Experiment gives NiGa (Pm-3m) a volume of 12.09 Å³/atom (diffraction). Calculations on B2 NiGa with LDA yield a mean atomic volume of 11.5 Å³ per atom.
With r2SCAN, we obtain for ordered CuTe$_{0.5}$Se$_{0.5}$ [P3m1, No. 156] a density of states N(E) averaged over approximately E$_{F}$ ± 0.4 eV of 0.330 states/eV per atom.
With PBEsol, we obtain for PbSiGe$_{2}$ [Pmm2, No. 25] (on the lattice of SnSiGe2) a modulus of rigidity (Hill average) of 32.69 GPa, a Hill Young's modulus E$_{H}$ of 84.74 GPa, a Poisson's ratio (Voigt–Reuss–Hill average) of 0.296, a polycrystalline longitudinal elastic wave velocity v$_{l}$ of 4.208 km s⁻¹, a polycrystalline transverse sound velocity of 2.266 km s⁻¹ and a Debye temperature Θ$_{D}$ from the average sound velocity of 258.2 K.
With PBEsol, we obtain for B2NP [P3m1] a modulus of rigidity (Hill average) of 190.8 GPa, a Hill Young's modulus E$_{H}$ of 445.2 GPa, a stiffness matrix element C11 of 461.2 GPa, a stiffness matrix element C13 of 62.90 GPa, a stiffness matrix element C33 of 664.4 GPa and a stiffness matrix element C44 of 167.2 GPa.
With LDA, we obtain for HgNiO$_{2}$ [R$\bar{3}$m, No. 166] (remark: doubtful: it includes the strain energy of another functional's geometry) a heat of formation of -0.99 eV/atom.
With r2SCAN, we obtain for zinc-blende MgSe [F$\bar{4}$3m, No. 216] a modulus of rigidity (Hill average) of 17.92 GPa, a Hill Young's modulus E$_{H}$ of 48.07 GPa, a stiffness matrix element C11 of 63.79 GPa, a stiffness matrix element C12 of 43.67 GPa and a stiffness matrix element C44 of 26.38 GPa.
Experiment gives unstrained SrTiO3 (Pm-3m) a smallest direct gap of 3.85 eV (spectroscopic ellipsometry at room temperature). Calculations on cubic SrTiO$_{3}$ (-2.4% uniaxial strain along [111]) with GW (G₀W₀@PBEsol) yield a calculated lowest direct bandgap of 3.613 eV.
Calculations on Sn$_{2}$CTe$_{2}$ [I4/mmm, No. 139] with LDA yield a density of states N(E) averaged over approximately E$_{F}$ ± 0.2 eV of 0.385 states/eV per atom.
With PBE, we obtain for MgCuZn$_{4}$O$_{6}$ [P3m1, No. 156] (at 2 GPa) a maximum local spin moment of 0.293 μ_B.
Calculations on ordered AlSe$_{0.5}$S$_{0.5}$ [P$\bar{6}$m2, No. 187] (-3.6% biaxial strain in the (0001) plane, other dimensions held) with LDA yield a calculated bandgap of 1.23 eV.
Calculations on RbLaTiO4 [I4mm] (-2.4% biaxial strain in the (100) plane) with PBEsol yield a c of 16.36 Å, a volumetric mass density of 5.101 g/cm³, an average nearest-neighbor distance ⟨d$_{NN}$⟩ of 2.163 Å, a shortest center-to-vertex distance in the Ti coordination polyhedron of 1.731 Å, a longest center-to-vertex distance in the Ti coordination polyhedron of 1.943 Å and a strain perpendicular to the (100) plane of 1.265 %.
When AgCrS2 (R3m) is measured, the volume is 18.11 Å³/atom (diffraction). With MACE-MPA-0 (machine-learned potential), we obtain for AgCrS$_{2}$ [C2/m, No. 12] (remark: doubtful) a mean atomic volume of 20.0 Å³ per atom.
Experimentally, unstrained KHF2 (F5_2 type, I4/mcm) has a = 5.68, c = 6.82 Å. Experimentally, unstrained KHF2 (α, I4/mcm) has a density of 2.37 g/cm³ (relative density). With LDA, we obtain for KHF$_{2}$ [I4/mcm, No. 140] (+0.75% uniaxial strain along [100]) a c of 6.494 Å, a volumetric mass density of 2.665 g/cm³, an average nearest-neighbor distance ⟨d$_{NN}$⟩ of 1.519 Å, a shortest center-to-vertex distance in the F coordination polyhedron of 1.144 Å, a longest center-to-vertex distance in the F coordination polyhedron of 1.144 Å and an average lateral strain of -0.247 %.
With r2SCAN, we obtain for MnAu2Al [Fm-3m] a frequency of the lowest Γ-point optical mode (negative values denote imaginary frequencies) of 80.39 cm-1.
Calculations on BaHgO$_{2}$ [R$\bar{3}$m, No. 166] with PBE yield a m$_{e}$* of 0.57 m0.
With HSE06@PBE, we obtain for ordered In$_{1.5}$Ga$_{0.5}$O$_{3}$ [R3, No. 146] (+1.6% biaxial strain in the (10-10) plane) a calculated lowest direct bandgap of 2.789 eV.
With LAK, we obtain for Ni4N [P-43m] (on the lattice of Mn4N) a density of states N(E) averaged over approximately E$_{F}$ ± 0.2 eV of 0.821 states/eV per atom.
Experimentally, unstrained CdF2 (Fm-3m) has a band gap of 7.8 eV (an indirect gap, at an unstated temperature). Calculations on PbCl2-type CdF$_{2}$ (on the lattice of CaF2) with PBE yield a calculated bandgap of 2.73 eV.
Calculations on Ta$_{6}$VSiC$_{4}$ [P$\bar{6}$m2, No. 187] with rSCAN yield a density of states N(E) averaged over approximately E$_{F}$ ± 0.4 eV of 0.446 states/eV per atom, a DOS spin polarization near E$_{F}$ of 13.10 % and a maximum local spin moment of 1.917 μ_B.
With PBE, we obtain for In$_{3}$PAs$_{2}$ [I$\bar{4}$m2, No. 119] a modulus of rigidity (Hill average) of 26.77 GPa, a Hill Young's modulus E$_{H}$ of 68.51 GPa, a stiffness matrix element C11 of 92.97 GPa, a stiffness matrix element C12 of 22.68 GPa, a stiffness matrix element C13 of 39.92 GPa and a stiffness matrix element C33 of 75.35 GPa.
Calculations on Cu3Au-type Pt$_{3}$Zn with TPSS yield a density of states N(E) averaged over approximately E$_{F}$ ± 0.2 eV of 0.910 states/eV per atom.
With PBEsol, we obtain for Au$_{3}$Ag$_{3}$Sn$_{2}$ [Pmm2, No. 25] an a of 3.028 Å, a b-axis lattice constant of 9.398 Å, a c of 5.309 Å, a volumetric mass density of 12.66 g/cm³, an average nearest-neighbor distance ⟨d$_{NN}$⟩ of 2.883 Å and a shortest center-to-vertex distance in the Ag coordination polyhedron of 2.834 Å.
Calculations on high quartz (SiO$_{2}$) (+2.4% biaxial strain in the (10-10) plane) with SevenNet-0 (machine-learned potential) yield an E$_{strain}$ of 10.31 meV per atom and a mean in-plane normal stress in the tension-positive convention of 4.894 GPa.
Calculations on PbZrO$_{3}$ [P4mm, No. 99] (-1% biaxial strain in the (001) plane) with HSE06@PBE yield a calculated bandgap of 3.16 eV.